First-principles data

- Sr2RhCu (space group R3m), (0001) surface: r2SCAN+rVV10 surface energy 0.4 J/m2
- RbScSnO4 (space group Pm): r²SCAN formation energy -2.5 eV/atom
- BeGa2S4 (space group I-42m): HSE06 with spin-orbit coupling where it matters, averaged at 300 K, over all directions mean hole mass in HSE06 1.15 mₑ
- Sr3Ga2N4 (space group Pnna): r2SCAN+U ΔSCF, scaled to measurement estimated energy of Ce³⁺'s lowest 4f-5d absorption 2.36 eV
- CsTl4Bi2 (space group Pnnm): r2SCAN+rVV10 bulk modulus 25 GPa
- Ta2Sb4O11(001) (space group P-1): r²SCAN semilocal ionisation energy 4.96 eV, semilocal electron affinity 1.83 eV
- Cu2CdSnTe2S2 (space group Fmm2): HSE06 with spin-orbit coupling where it matters, at 300 K density-of-states mass of the holes in HSE06 0.47 mₑ
- Sc5TaN6 (space group C2/m): GGA-PBEsol theoretical band gap 0.0 eV
- LiNiPt2O6 (space group C2/m), (001) surface, slab: large: r²SCAN adsorption energy of O by r2SCAN 3.612 eV
- In2S3 (space group R-3m): r2SCAN+rVV10 volume 22 Å³/atom; vs experimental value: In2S3 (R-3c): volume = 21.83 Å³/atom (diffraction)
- spinel Y2CdS4 (space group Fd-3m): r2SCAN+rVV10 formation energy -2.0 eV/atom
- Y2MnCo2 (space group Cmce): r²SCAN net magnetic moment 1.1 μB/atom
- Sc2VRe3 (space group R-3m): r²SCAN shear modulus 79 GPa, Young's modulus 209 GPa
- HgInAsSe (space group R3m), As vacancy: a hydrogen-like model (on r2SCAN+rVV10's band mass) (remark: a hydrogen-like estimate) distance of the anion vacancy's deepest level from a band edge, by HSE06 0.03 eV, defect's donor level by HSE06, below the conduction-band bottom 0.00 eV
- TlAsO2 (space group Cc): the RPA on parting layers (on PBEsol's orbitals, with r2SCAN+rVV10's spacing and relaxation) exfoliation energy by the RPA 17.1 meV/Å²
- Co5Al4Si (space group P4/mmm), (105) surface: r²SCAN work function 4.9 eV
- RhCu3(213) (space group I4/mmm): r²SCAN surface energy 1.9 J/m2
- Dy2Ir2Sn(11-1) (space group C2/c): r²SCAN surface energy 1.3 J/m2
- Ru63Cu (space group Fmm2): r²SCAN density 12.38 g/cm³, energy above competing phases 16 meV/atom, cohesive energy 6.24 eV/atom, states at Fermi level 0.79 per eV per atom
- PtC8S4F12 (space group P21/c), (10-2) surface: r2SCAN+D4 surface energy 0.1 J/m2
- Zr4Ir2N(111) (space group Fd-3m): r²SCAN adsorption energy of whole H2O in r2SCAN -0.96 eV
- WMo3(110) (space group Fm-3m): r²SCAN adsorption energy of H2O by r2SCAN -0.68 eV, adsorption energy of NH3 by r2SCAN -1.06 eV, adsorption energy of H2O less that of NH3 by r2SCAN 0.376 eV
- Cu2CdSiS4(001) (space group I-42m): r²SCAN (remark: may be polar) surface energy 1.3 J/m2
- Mg4TeSe3 (space group R-3m), neutral Se-site vacancy (V_Se), Se-rich: r2SCAN+rVV10 formation energy 4.5 eV